Calculated properties

Nb2CSe2 in R-3m / r2SCAN+D3(BJ) / unit-cell parameter a 3.320 Å / length of lattice vector c 27.23 Å / crystallographic density Dx 6.819 g cm⁻³ / mean nearest-neighbour distance 2.391 Å
Mn2GeS4 in I-42m, tetragonal / PBEsol / unit-cell parameter a 5.263 Å / length of lattice vector c 10.39 Å / crystallographic density Dx 3.586 g cm⁻³ / mean nearest-neighbour distance 2.262 Å; vs experimental value: Mn2GeS4 (olivine, Pnma): density = 3.56 g/cm³ (pycnometry)
CsRbBr2F2 in I4mm / r2SCAN / unit-cell parameter a 4.179 Å / length of lattice vector c 19.90 Å / crystallographic density Dx 3.978 g cm⁻³ / mean nearest-neighbour distance 2.574 Å / shortest Br–X distance (X in the first shell) 2.364 Å / longest Br bond length in the first coordination shell 2.663 Å
Zr3N2 in R-3m, rhombohedral / r2SCAN / unit-cell parameter a 3.265 Å / length of lattice vector c 23.66 Å / crystallographic density Dx 6.883 g cm⁻³ / mean nearest-neighbour distance 2.297 Å / shortest Zr–X distance (X in the first shell) 2.292 Å / longest Zr bond length in the first coordination shell 2.304 Å
MgZn2SSe2 in Imm2, orthorhombic / r2SCAN / unit-cell parameter a 3.994 Å / lattice parameter b 4.013 Å / length of lattice vector c 17.02 Å / crystallographic density Dx 4.201 g cm⁻³ / mean nearest-neighbour distance 2.426 Å / Se–neighbour distance averaged over the 4 closest atoms 2.475 Å
TaVAl in Imma, orthorhombic / r2SCAN / unit-cell parameter a 4.970 Å / lattice parameter b 5.079 Å / length of lattice vector c 7.310 Å / crystallographic density Dx 9.320 g cm⁻³ / mean nearest-neighbour distance 2.654 Å / Ta–neighbour distance averaged over the 16 closest atoms 3.007 Å
wurtzite indium monophosphide / HSE06 / unit-cell parameter a 4.167 Å / length of lattice vector c 6.834 Å / crystallographic density Dx 4.712 g cm⁻³ / mean nearest-neighbour distance 2.553 Å / shortest In–X distance (X in the first shell) 2.553 Å / longest In bond length in the first coordination shell 2.561 Å; vs experimental value: InP (F-43m): density = 4.81 g/cm³; InP (P63mc): a = 4.142, c = 6.801 Å (nanostructure, X-ray diffraction)
Cs2CoCl4F2 in I4/mmm, tetragonal / r2SCAN (remark: doubtful: two programs disagree under PBEsol) / unit-cell parameter a 6.810 Å
rutile tin(IV) oxide, under uniaxial strain of -2% in the [001] direction / r2SCAN / unit-cell parameter a 4.800 Å / length of lattice vector c 3.144 Å / crystallographic density Dx 6.911 g cm⁻³ / mean nearest-neighbour distance 2.054 Å / shortest Sn–X distance (X in the first shell) 2.054 Å / longest Sn bond length in the first coordination shell 2.071 Å; vs experimental value: unstrained SnO2 (cassiterite, P42/mnm): density = 6.8 g/cm³ (natural mineral, specific gravity); unstrained SnO2 (rutile, P42/mnm): a = 4.736, c = 3.185 Å
F in Fmmm, at 3 GPa / HSE06+D3 (remark: doubtful: two programs disagree under rVV10) / unit-cell parameter a 2.976 Å / lattice parameter b 4.869 Å / length of lattice vector c 6.925 Å / crystallographic density Dx 2.515 g cm⁻³ / mean nearest-neighbour distance 1.387 Å / shortest F–X distance (X in the first shell) 1.387 Å; vs experimental value: F2 (solid) at ambient pressure: density = 1.9 g/cm³
ordered Ba0.5Sr0.5Te in P4/mmm, tetragonal, at 2 GPa / r2SCAN / unit-cell parameter a 4.792 Å / length of lattice vector c 6.776 Å / crystallographic density Dx 5.123 g cm⁻³ / mean nearest-neighbour distance 3.388 Å / shortest Sr–X distance (X in the first shell) 3.388 Å / longest Sr bond length in the first coordination shell 3.389 Å
MnCr2Se4 in P-1 / PBEsol / unit-cell parameter a 3.570 Å / lattice parameter b 6.234 Å / length of lattice vector c 6.778 Å / crystallographic density Dx 6.101 g cm⁻³ / mean nearest-neighbour distance 2.495 Å